Calculated properties

| compound | symmetry | experimental value | theory | average volume per atom [Å³ per atom] |
|---|---|---|---|---|
| Li3Au | Fm-3m, #225 | volume 15.64 Å³/atom (diffraction) | PET-MAD-S 1.6 (machine-learned potential) | 15.3 |
| SbGa4AlN6 | P3m1 | - | GGA-PBE | 12.5 |